First-principles data

compound; space group; case; measured; method; remark; result
TaPtCu; P6̄m2; -; -; hybrid DFT (HSE06); -; "DOS within ~0.2 eV of EF 0.448 states/eV per atom; average Fermi velocity 6.844 10⁵ m/s; arithmetic mean of the Voigt and Reuss shear moduli 80.18 GPa; Young's modulus (Voigt–Reuss–Hill average) 215.9 GPa; single-crystal elastic constant C11 384.1 GPa; single-crystal elastic constant C12 215.8 GPa"
3C-germanium carbide; -; -; -; hybrid DFT (HSE06); doubtful: it includes the strain energy of another functional's geometry; mixing energy relative to Ge and C in the Fd3̄m structure 353.8 meV per atom
Sb₂Al₃P₅; I4̄m2; under 3 GPa; -; hybrid DFT (HSE06); without LO-TO splitting; highest-frequency Γ mode without LO–TO splitting 480 1/cm
Sc₃Zn₄Si₂; P6̄2m; -; -; HSE12s; -; theoretical energy band gap 0.00 eV
WPtRu; P4/nmm; with the lattice vectors of WPtCu; -; PBEsol+DMFT; -; "largest local d moment surviving at long times in the paramagnet 0.180 μB; largest unscreened (instantaneous) d-shell local moment 1.574 μB; ratio of the quasiparticle effective mass to the band mass 1.146"
PbCdSe2; R3m; on the lattice of PbHgSe2; -; DFT (LDA); -; lowest zone-center optical phonon frequency (negative if imaginary) 25.41 1/cm
HgBe3Se3Te; P3m1; -; -; optB88-vdW+SOC; -; DOS within ~0.2 eV of EF 0.361 states/eV per atom
Mg2V2O7; P-1; +0.8% uniaxial strain along [100]; -; DFT (LDA); -; theoretical direct band gap 2.715 eV
Bi₃O₄Br; P4/mmm; -; Bi3O4Br (Pnna): volume 19.23 Å³/atom (diffraction); BEEF-vdW; -; mean atomic volume 19.1 Å^3/atom
InGaAl₃N₅; Imm2; -; -; PET-OMAD-S (machine-learned potential); -; "arithmetic mean of the Voigt and Reuss shear moduli 89.92 GPa; Young's modulus (Voigt–Reuss–Hill average) 230.8 GPa; Poisson's ratio (Hill) 0.283; calculated Vickers hardness (empirical relation) 13.58 GPa; longitudinal wave velocity of the polycrystalline aggregate 7.859 km s⁻¹; speed of sound (shear waves, polycrystal) 4.322 km s⁻¹"
Sr₂BrClI₂; Cm; -; -; DD-RSH-CAM; -; theoretical energy band gap 6.55 eV
Pd5Sn7; I4mm; -4.5% uniaxial strain along [100], other dimensions held; -; DFT (PBEsol); without LO-TO splitting; highest-frequency Γ mode without LO–TO splitting 226 1/cm